First-principles data

Heusler Pd₂ZrIn by PBE+D3 => volume 18 Å³/atom
karrooite (magnesium dititanate) (Cmcm) by revPBE+D3 => volume 11 Å³/atom; vs measured: volume 11.37 Å³/atom (diffraction)
yttrium nickel borocarbide (I4/mmm) by r2SCAN+D3 => volume 11 Å³/atom
RbPSe₆ (Pca2₁) by B3LYP (remark: it relaxed far from the starting structure) => volume 37 Å³/atom; vs measured: volume 28.92 Å³/atom (293 K, diffraction)
alpha-titanium aluminum carbide 312 by vdW-DF3-opt2 => volume 13 Å³/atom
molybdenum diiodide (Cmce) by DFT (PBEsol) => volume 35 Å³/atom; vs measured: volume 34.64 Å³/atom (diffraction)
NdPt₂ (Fd3̄m) by DFT (PBE) => volume 20 Å³/atom; vs measured: volume 18.98 Å³/atom (diffraction)
Pd₂Al (Pnma) by DFT (PBEsol) => volume 14 Å³/atom
cubic Laves phase TmPt₂ by revPBE => volume 19 Å³/atom; vs measured: volume 17.97 Å³/atom (diffraction)
BaIn₂O₄ (P2₁/c) by revPBE+D3 => volume 15 Å³/atom; vs measured: volume 14.68 Å³/atom (diffraction)
wurtzite aluminum nitride by DFT (PBEsol) => volume 10 Å³/atom; vs measured: volume 10.43 Å³/atom (diffraction)
epsilon-Cu₃Sn (Cmcm) by SCAN => volume 14 Å³/atom; vs measured: volume 14.29 Å³/atom (293 K, diffraction)
iridium diselenide (Pnma) by r2SCAN+D4 => volume 20 Å³/atom; vs measured: volume 19.35 Å³/atom (diffraction)
CuCd(SeO3)2 (P21/c) by r2SCAN meta-GGA => volume 14 Å³/atom; vs measured: volume 14.13 Å³/atom (293 K, diffraction)
Cu₂NiSn (Fm3̄m) by DFT-LDA => volume 13 Å³/atom; vs measured: volume 13.26 Å³/atom (diffraction)
B20 PtAl (P213) by DFT (PBEsol) => volume 14 Å³/atom